Simulation summary

[r2SCAN] Ti4N5 [I4/m]: volume = 10.2 Å³ per atom
[r2SCAN+U] cobalt oxyhydroxide [Cm]: volume = 7.1 Å³ per atom [expt.: CoO(OH) (P63/mmc): volume = 7.77 Å³/atom (diffraction)]
[r2SCAN+rVV10] ScAuSi [F-43m]: volume = 19.3 Å³ per atom [expt.: ScAuSi (P-6m2): volume = 17.42 Å³/atom (diffraction)]
[PBE] orthorhombic barium carbonate [Pnma]: volume = 16.1 Å³ per atom [expt.: volume = 15.19 Å³/atom (diffraction)]
[r2SCAN] K₂CoF₅ [P4/mmm]: volume = 15.9 Å³ per atom
[r2SCAN] KCu₃S₂ [P3̄m1]: volume = 23.3 Å³ per atom [expt.: KCu3S2 (C2/m): volume = 18.23 Å³/atom (diffraction)]
[r2SCAN+rVV10] HgAs₂ [Pna2₁]: volume = 27.0 Å³ per atom
[HSEsol] KAgTe [P4/nmm]: volume = 29.6 Å³ per atom
[r2SCAN] D1a MoNi₄: volume = 11.3 Å³ per atom [expt.: volume = 11.66 Å³/atom (diffraction)]
[r2SCAN+U] MnScO3 [Pnma]: volume = 10.3 Å³ per atom
[PBEsol] KTi₄As₅ [R3̄m]: volume = 19.2 Å³ per atom
[r2SCAN+rVV10] cesium hydride [P6₃/mmc]: volume = 37.8 Å³ per atom [expt.: CsH (Fm-3m): volume = 32.40 Å³/atom (diffraction)]
[r2SCAN+rVV10] KFe₂P₂ [I4/mmm]: volume = 19.1 Å³ per atom
[HSE06] Mg₂MnO₃ [P2/c]: volume = 9.8 Å³ per atom
[r2SCAN] Ag₃Sb [P4/mmm]: volume = 20.2 Å³ per atom [expt.: Ag3Sb (Pmm2): volume = 18.93 Å³/atom (diffraction)]
[r2SCAN] ZrTi2Ni9 [R-3m]: volume = 11.9 Å³ per atom